LaCrO3 [R-3c] was studied in SevenNet-0 (machine-learned potential) (remark: not the ground state), where its ΔE relative to Pm-3m equals -69.90 meV/atom. Experimentally, MgTe (P63mc) has a volume of 33.00 Å³/atom (diffraction). hexagonal MgTe [P6_3/mmc] was studied in PET-OMAD-S (machine-learned potential), where its average volume per atom equals 31.3 Å^3/atom. Within rev-vdW-DF2, MnBi2P2I2 [R-3m] (-1.5% biaxial strain in the (0001) plane) is found to have a lattice constant a of 3.987 Å, a lattice parameter c of 41.36 Å, a theoretical density of 6.899 g/cc, an average nearest-neighbor distance of 2.871 Å, a d_min(P–first shell) of 2.661 Å and a distance from phosphorus to the furthest atom in its first coordination sphere of 2.824 Å. LaY [R3m] was studied in DFT (LDA), where its electronic DOS in a window of about ±0.2 eV centered on the Fermi energy equals 1.366 states/eV per atom.